Simulation summary

As measured, unstrained ZrN (Fm-3m) has a shear modulus of 160 GPa and a Young's modulus of 392 GPa (polycrystal, sound velocity). We ran PET-OMAD-S (machine-learned potential) on hexagonal ZrN (zirconium nitride) (space group P6_3/mmc, #194) (with the lattice vectors of TaN) and found that its Voigt–Reuss–Hill shear modulus is 156.8 GPa, its Young's modulus (Voigt–Reuss–Hill average) is 413.9 GPa, its elastic stiffness coefficient c11 is 566.2 GPa, its elastic stiffness coefficient c12 is 262.0 GPa, its elastic stiffness coefficient c13 is 273.4 GPa and its elastic stiffness coefficient c33 is 703.7 GPa.
We ran PET-OMat-S (machine-learned potential) on TiTaAl6 (space group C2/m) and found that its Voigt–Reuss–Hill shear modulus is 83.54 GPa, its Young's modulus (Voigt–Reuss–Hill average) is 202.8 GPa, its VRH Poisson's ratio is 0.214, its longitudinal acoustic velocity (polycrystalline average) is 6.710 km/s, its transverse acoustic velocity v_T in polycrystalline form is 4.049 km/s and its Debye temperature Θ_D from the average sound velocity is 529.9 K.
We ran SevenNet-l3i5 (machine-learned potential) on Ru3Rh2 (space group C2/m) and found that its Voigt–Reuss–Hill shear modulus is 72.36 GPa and its Young's modulus (Voigt–Reuss–Hill average) is 199.7 GPa.
We ran RPBE on tetragonal Ba2HfTe4 (barium hafnium telluride) (space group I4/mmm, #139) and found that its Voigt–Reuss–Hill shear modulus is 15.81 GPa, its Young's modulus (Voigt–Reuss–Hill average) is 41.72 GPa, its elastic stiffness coefficient c11 is 74.78 GPa, its elastic stiffness coefficient c12 is 19.15 GPa, its elastic stiffness coefficient c13 is 22.61 GPa and its elastic stiffness coefficient c33 is 67.62 GPa.
When tetragonal WRuO4 (tungsten ruthenium oxide) (space group P-42_1m, #113) is calculated with PET-MAD-S 1.6 (machine-learned potential), the Voigt–Reuss–Hill shear modulus is 98.36 GPa, the Young's modulus (Voigt–Reuss–Hill average) is 259.5 GPa, the elastic stiffness coefficient c11 is 310.6 GPa, the elastic stiffness coefficient c12 is 223.4 GPa, the elastic stiffness coefficient c13 is 182.6 GPa and the elastic stiffness coefficient c33 is 351.7 GPa.
When orthorhombic Ge2O8SiW (space group Immm, #71) is calculated with PET-MAD-S 1.6 (machine-learned potential), the Voigt–Reuss–Hill shear modulus is 141.0 GPa and the Young's modulus (Voigt–Reuss–Hill average) is 355.5 GPa.
We ran MACE-MPA-0 (machine-learned potential) on rhombohedral AsGa4P2Sb (space group R3m, #160) (with the lattice vectors of In4P2AsSb) and found that its Voigt–Reuss–Hill shear modulus is 23.18 GPa, its Young's modulus (Voigt–Reuss–Hill average) is 46.98 GPa, its elastic stiffness coefficient c11 is 53.26 GPa, its elastic stiffness coefficient c12 is 4.44 GPa, its elastic stiffness coefficient c13 is -1.83 GPa and its elastic stiffness coefficient c33 is 39.49 GPa.
When Pb5S2Se3 (space group C2/m) is calculated with MACE-MPA-0 (machine-learned potential), the Voigt–Reuss–Hill shear modulus is 22.49 GPa, the Young's modulus (Voigt–Reuss–Hill average) is 57.94 GPa, the VRH Poisson's ratio is 0.288, the longitudinal acoustic velocity (polycrystalline average) is 3.145 km/s, the transverse acoustic velocity v_T in polycrystalline form is 1.715 km/s and the Debye temperature Θ_D from the average sound velocity is 185.3 K.
When Fe2CuNi5 (space group Pmmm) is calculated with SevenNet-0 (machine-learned potential), the Voigt–Reuss–Hill shear modulus is 51.34 GPa, the Young's modulus (Voigt–Reuss–Hill average) is 139.7 GPa, the VRH Poisson's ratio is 0.360, the longitudinal acoustic velocity (polycrystalline average) is 5.194 km/s, the transverse acoustic velocity v_T in polycrystalline form is 2.429 km/s and the Debye temperature Θ_D from the average sound velocity is 364.1 K.
In the lab, PbSe (Fm-3m) shows a shear modulus of 25.3 GPa (300 K, from measured sound speeds, ultrasonic pulse-echo), a Young's modulus of 65.2 GPa (300 K, ultrasonic pulse-echo), a C11 of 123.7 GPa (300 K), a C12 of 19 GPa (cubic) and a C44 of 15.53 GPa (cubic, single crystal, 298 K). When rock salt PbSe is calculated with DFT-PBEsol, the Voigt–Reuss–Hill shear modulus is 30.18 GPa, the Young's modulus (Voigt–Reuss–Hill average) is 76.26 GPa, the elastic stiffness coefficient c11 is 138.6 GPa, the elastic stiffness coefficient c12 is 11.32 GPa and the elastic stiffness coefficient c44 is 17.36 GPa.
We ran PET-OMat-S (machine-learned potential) on Al3PAsSb (space group P3m1) and found that its Voigt–Reuss–Hill shear modulus is 35.91 GPa, its Young's modulus (Voigt–Reuss–Hill average) is 90.48 GPa, its elastic stiffness coefficient c11 is 114.1 GPa, its elastic stiffness coefficient c12 is 37.25 GPa, its elastic stiffness coefficient c13 is 32.71 GPa and its elastic stiffness coefficient c33 is 132.6 GPa.
We ran GFN1-xTB (tight binding) on trigonal ordered Si0.5Ge0.5 (space group P3m1, #156) and found that its Voigt–Reuss–Hill shear modulus is 37.69 GPa, its Young's modulus (Voigt–Reuss–Hill average) is 97.24 GPa, its elastic stiffness coefficient c11 is 134.7 GPa, its elastic stiffness coefficient c12 is 54.43 GPa and its elastic stiffness coefficient c13 is 41.29 GPa.
When RbCaF3 (Pm-3m) is measured, the shear modulus is 27.28 GPa (cubic perovskite, 298 K, Hill average of measured single-crystal elastic constants, ultrasonic pulse). We ran DFT (LDA) on RbCaF3 (space group Pm-3m) and found that its Voigt–Reuss–Hill shear modulus is 31.37 GPa, its Young's modulus (Voigt–Reuss–Hill average) is 80.90 GPa, its elastic stiffness coefficient c11 is 143.0 GPa, its elastic stiffness coefficient c12 is 24.60 GPa and its elastic stiffness coefficient c44 is 19.91 GPa.
As measured, OSr (Fm-3m) has a shear modulus of 58.72 GPa (rock salt, single crystal, 300 K, Hill average from single-crystal constants, ultrasonic pulse), a Young's modulus of 143 GPa (cubic, 293 K, polycrystal average from single-crystal data), a C11 of 160.1 GPa (rock salt, single crystal), a C12 of 46 GPa (rocksalt) and a C44 of 55.6 GPa (rocksalt). We ran PBE+D3 on rock salt OSr (space group Fm-3m, #225) and found that its Voigt–Reuss–Hill shear modulus is 57.67 GPa, its Young's modulus (Voigt–Reuss–Hill average) is 142.3 GPa, its elastic stiffness coefficient c11 is 177.3 GPa, its elastic stiffness coefficient c12 is 44.77 GPa and its elastic stiffness coefficient c44 is 52.55 GPa.
When YGa5N6 (space group P2/m) is calculated with PET-OMAD-S (machine-learned potential), the Voigt–Reuss–Hill shear modulus is 99.71 GPa and the Young's modulus (Voigt–Reuss–Hill average) is 254.9 GPa.
We ran SevenNet-0 (machine-learned potential) on rhombohedral Sc2BiAlO6 (scandium bismuth aluminum oxide) (space group R3, #146) and found that its Voigt–Reuss–Hill shear modulus is 60.88 GPa, its Young's modulus (Voigt–Reuss–Hill average) is 161.2 GPa, its elastic stiffness coefficient c11 is 254.5 GPa, its elastic stiffness coefficient c12 is 127.4 GPa, its elastic stiffness coefficient c13 is 103.9 GPa and its elastic stiffness coefficient c33 is 204.8 GPa.
We ran MACE-MPA-0 (machine-learned potential) on Ba2ZrNbO6 (space group P4/mmm) and found that its Voigt–Reuss–Hill shear modulus is 76.98 GPa, its Young's modulus (Voigt–Reuss–Hill average) is 197.5 GPa, its elastic stiffness coefficient c11 is 284.7 GPa, its elastic stiffness coefficient c12 is 84.87 GPa, its elastic stiffness coefficient c13 is 86.00 GPa and its elastic stiffness coefficient c33 is 279.1 GPa.
When In3Al5P8 (space group Cm) is calculated with PET-OMat-S (machine-learned potential), the Voigt–Reuss–Hill shear modulus is 40.26 GPa and the Young's modulus (Voigt–Reuss–Hill average) is 102.0 GPa.
When tetragonal BiSmCuO4 (bismuth samarium copper oxide) (space group I4mm, #107) is calculated with MACE-MPA-0 (machine-learned potential), the Voigt–Reuss–Hill shear modulus is 47.60 GPa, the Young's modulus (Voigt–Reuss–Hill average) is 123.0 GPa, the elastic stiffness coefficient c11 is 225.9 GPa, the elastic stiffness coefficient c12 is 131.7 GPa, the elastic stiffness coefficient c13 is 57.31 GPa and the elastic stiffness coefficient c33 is 89.03 GPa.
When AlGa3N4 (space group P3m1) is calculated with DFT-PBEsol, the Voigt–Reuss–Hill shear modulus is 109.5 GPa, the Young's modulus (Voigt–Reuss–Hill average) is 276.1 GPa, the elastic stiffness coefficient c11 is 352.5 GPa, the elastic stiffness coefficient c12 is 130.3 GPa and the elastic stiffness coefficient c13 is 95.51 GPa.
Experiment gives InP (zincblende, F-43m) a shear modulus of 36.5 GPa (isotropic polycrystal average) and a Young's modulus of 92 GPa (single crystal, 300 K, any direction within (111) plane, derived from measured elastic constants, ultrasound velocity). We ran DFT-PBEsol on wurtzite InP (space group P63mc) and found that its Voigt–Reuss–Hill shear modulus is 31.35 GPa, its Young's modulus (Voigt–Reuss–Hill average) is 81.12 GPa and its energy difference ΔE with respect to the R-3m phase is -90.34 meV atom⁻¹.
When MoRuSi (space group F-43m) is calculated with MACE-MPA-0 (machine-learned potential), the Voigt–Reuss–Hill shear modulus is 75.90 GPa, the Young's modulus (Voigt–Reuss–Hill average) is 204.7 GPa, the elastic stiffness coefficient c11 is 295.8 GPa, the elastic stiffness coefficient c12 is 190.1 GPa, the elastic stiffness coefficient c44 is 96.75 GPa and the VRH Poisson's ratio is 0.349.
When orthorhombic Mo-Ag compound MoAg (space group Pmma, #51) is calculated with EAM (force field), the Voigt–Reuss–Hill shear modulus is 35.73 GPa, the Young's modulus (Voigt–Reuss–Hill average) is 98.59 GPa, the VRH Poisson's ratio is 0.380, the longitudinal acoustic velocity (polycrystalline average) is 4.352 km/s, the transverse acoustic velocity v_T in polycrystalline form is 1.917 km/s and the Debye temperature Θ_D from the average sound velocity is 248.6 K.
We ran MACE-MPA-0 (machine-learned potential) on monoclinic AlAs5Ga7N3 (space group Cm, #8) and found that its Voigt–Reuss–Hill shear modulus is 32.18 GPa and its Young's modulus (Voigt–Reuss–Hill average) is 83.75 GPa.